Calculated properties

formula & space group & system & theory & remark & highest zone-center phonon frequency [cm-1] & measured \\
\hline
chalcopyrite zinc tin nitride & - & - & HSE06 & without LO-TO splitting & 687 & - \\
niobium monoarsenide & I41md, No. 109 & +1.8% shear strain between [100] and [001] & r2SCAN & without LO-TO splitting & 268 & unstrained NbAs (body-centred tetragonal, non-centrosymmetric (C4v), I41md): highest zone-centre phonon = 275 cm⁻¹ (single crystal, 300 K, Raman spectroscopy) \\
hafnium(IV) telluride & P63mc, No. 186 & -2% biaxial strain in the (0001) plane & rVV10 & without LO-TO splitting & 181 & - \\
Rb3K3TeS2Se3 & R3, No. 146 & +0.75% uniaxial strain along [1-100] & r2SCAN & without LO-TO splitting & 360 & - \\
InGa4P2Sb3 & R3m, No. 160 & - & PBEsol & without LO-TO splitting & 347 & - \\
Cd3Zn2STe4 & Imm2, No. 44 & - & PBEsol & without LO-TO splitting & 246 & - \\
Mg3HgTe4 & Pm, No. 6 & - & PBEsol & without LO-TO splitting & 264 & - \\
Cd3GeN & Pm-3m & - & N12 & without LO-TO splitting & 388 & - \\
half-Heusler HfRhBi & - & on the lattice of HfRhSb & PBEsol & without LO-TO splitting & 210 & - \\
Y2Ru2Zn & Immm, No. 71 & - & HSEsol & without LO-TO splitting & 216 & - \\
BaSrBi2O2Se3 & Cm, No. 8 & - & MACE-MPA-0 (machine-learned potential) & without LO-TO splitting & 545 & - \\
TaAu & P4/nmm, No. 129 & -1.2% uniaxial strain along [100] & PET-OMAD-S (machine-learned potential) & without LO-TO splitting & 176 & - \\
HgZn7S6Se2 & P3m1 & - & r2SCAN & without LO-TO splitting & 337 & - \\
Cu2ZnSiS2Te2 & C2 & +0.75% biaxial strain in the (001) plane & r2SCAN & without LO-TO splitting & 452 & - \\
omega-phase titanium & - & +0.75% uniaxial strain along [0001] & PET-MAD-S 1.6 (machine-learned potential) & without LO-TO splitting & 215 & - \\
C15 TiCo2 & Fd-3m, No. 227 & +5.4% shear strain between [001] and [110] & r2SCAN & without LO-TO splitting & 391 & - \\
TiNbVW & F-43m & -0.75% biaxial strain in the (001) plane & PET-OMAD-S (machine-learned potential) & without LO-TO splitting & 266 & - \\
RhCoAl2 & Fm-3m & - & r2SCAN & without LO-TO splitting & 354 & - \\
Ge3SSeTe4 & P3m1, No. 156 & on the lattice of Hf3SSeTe4 & r2SCAN+rVV10 & doubtful: this method may have relaxed the cell to another structure than the given one; without LO-TO splitting & 261 & - \\
brannerite-type CuV2O6 & C2/m & - & r2SCAN & doubtful: the cells may differ in a second way, such as a distortion that only some of them made, so their differences needn't come from the stated change; without LO-TO splitting & 938 & - \\
dolomite-type BaB2SnO6 & - & - & r2SCAN & without LO-TO splitting & 1240 & - \\
Ba5Sb2OSe & P4/mmm, No. 123 & - & AM05 & without LO-TO splitting & 236 & - \\
Y2Ni2Cu & Immm, No. 71 & - & PET-OMat-S (machine-learned potential) & without LO-TO splitting & 204 & - \\
Pb2SiO4 & I4/mmm & - & r2SCAN & without LO-TO splitting & 691 & - \\
SrThCl6 & R-3, No. 148 & - & HSE06 & without LO-TO splitting & 305 & - \\
Zn3Sc2O6 & R3m, No. 160 & - & PET-OMat-S (machine-learned potential) & without LO-TO splitting & 668 & - \\
Pd2PtAg & P4/mmm & - & PBEsol+SOC & without LO-TO splitting & 205 & - \\
Cs2TlCl3 & Immm, No. 71 & - & r2SCAN & without LO-TO splitting & 129 & - \\
Mg3CaO4 & Cmmm, No. 65 & - & r2SCAN & without LO-TO splitting & 592 & - \\
MgMoAu2 & P4/mmm, No. 123 & - & PET-OMat-S (machine-learned potential) & without LO-TO splitting & 231 & - \\
YRhIn2 & Cmcm, No. 63 & - & PBEsol & without LO-TO splitting & 184 & - \\
MoMn2Al & Fm-3m & -4.5% biaxial strain in the (001) plane & PBEsol & without LO-TO splitting & 401 & - \\